Computed values

## HfTi3C4 (space group Pm-3m)
rSCAN results
volume per atom: 10.7 Å3/atom

## Ga4P3As (space group P3m1)
PET-OMAD-S (machine-learned potential) results
volume per atom: 20.7 Å3/atom

## KYSe₂ (space group P3̄m1, #164)
BLYP results
volume per atom: 31.2 Å3/atom

## GaScInN₃ (space group P2/m, #10)
MACE-MPA-0 (machine-learned potential) results
volume per atom: 11.5 Å3/atom

## Sc2HfIr2 (space group P-3m1), +1.5% uniaxial strain along [11-20]
vdW-DF3-opt2 results
volume per atom: 19.6 Å3/atom

## SiSSe (space group C2/m, #12), (001) biaxial strain, ε = -1.5%
SevenNet-0+D3(BJ) (machine-learned potential) results
volume per atom: 24.6 Å3/atom

## Hg₂Ag₃ (space group C2/m, #12)
MACE-MPA-0 (machine-learned potential) results
volume per atom: 19.8 Å3/atom

## HfCo₂Cu (space group P4/mmm, #123)
PBEsol results
volume per atom: 12.5 Å3/atom

## lanthanum arsenate (space group I4₁/amd, #141)
MS0 results
volume per atom: 15.1 Å3/atom

## MgHgS₂ (space group R3̄m, #166)
PET-OMAD-S (machine-learned potential) results
volume per atom: 23.7 Å3/atom

## Ti₅MoAu₂ (space group P4̄m2, #115)
LDA results
volume per atom: 15.5 Å3/atom

## SnGe₃C₂ (space group Cm, #8), under 2 GPa pressure
SevenNet-0 (machine-learned potential) results
remark: doubtful: it relaxed to a cell whose proportions differ from the given one's by over 8%
volume per atom: 16.8 Å3/atom

## HgInPTe (space group R3m, #160), (101̄0) biaxial strain, ε = +3%
PBEsol results
volume per atom: 30.5 Å3/atom

## RbCu₄S₃ (space group P4/mmm, #123)
optB88-vdW results
volume per atom: 18.2 Å3/atom

## 3R-indium zinc sulfide, (0001) biaxial strain, ε = +0.5%
rVV10 results
volume per atom: 23.9 Å3/atom
observed: unstrained ZnIn2S4 (R3m): volume 22.65 Å³/atom (diffraction)

## Sr₂HgP₂ (space group I4/mmm, #139)
PBEsol results
volume per atom: 30.1 Å3/atom

## Cu2SnS3 (space group Imm2)
PET-MAD-S 1.6 (machine-learned potential) results
volume per atom: 20.0 Å3/atom
observed: Cu2SnS3 (Cc): volume 20.06 Å³/atom (293 K, diffraction)

## ZnCrF₆ (space group R3̄, #148), uniaxial [0001] strain of -2.4%
MACE-MPA-0 (machine-learned potential) results
volume per atom: 13.7 Å3/atom

## SrIn₄AgPd₂ (space group Immm, #71)
SG4 results
volume per atom: 21.8 Å3/atom

## YVOSe₂ (space group C2/m, #12)
r2SCAN results
volume per atom: 18.0 Å3/atom

## MgH₄O₂BrCl (space group Cm, #8)
SOGGA11-X results
volume per atom: 14.9 Å3/atom

## Ba₂TiZrO₆ (space group Amm2, #38)
rigid-ion Morse (force field) results
remark: doubtful
volume per atom: 13.9 Å3/atom

## B3 aluminium phosphide, uniaxial [111] strain of +2.4%
LDA results
volume per atom: 20.3 Å3/atom

## Hg₄STe₃ (space group Pmm2, #25)
r²SCAN+D3(BJ)-ATM results
volume per atom: 32.5 Å3/atom

## ScGaAlN₃ (space group P3m1, #156), (0001) biaxial strain, ε = -0.75%
PET-MAD-S 1.6 (machine-learned potential) results
volume per atom: 9.5 Å3/atom

## Ta₂WB₄ (space group Immm, #71)
r2SCAN results
volume per atom: 10.1 Å3/atom

## Ga₄NP₂As (space group I4̄2m, #121)
MS-B86bl results
volume per atom: 18.5 Å3/atom

## Pt₃GeSi₂ (space group Cm, #8)
PET-OMat-S (machine-learned potential) results
volume per atom: 16.6 Å3/atom

## KMgZnBO₃Cl₂ (space group R3, #146)
r2SCAN results
volume per atom: 21.0 Å3/atom

## Sc₂NiAs (space group Amm2, #38), (001) biaxial strain, ε = -1%
r2SCAN results
volume per atom: 17.4 Å3/atom

## MgZn2O3 (space group P3m1), +3% biaxial strain in the (0001) plane
PBEsol results
volume per atom: 12.2 Å3/atom

## KNaTiF6 (space group P312), +3% biaxial strain in the (10-10) plane
PET-OMat-S (machine-learned potential) results
volume per atom: 17.9 Å3/atom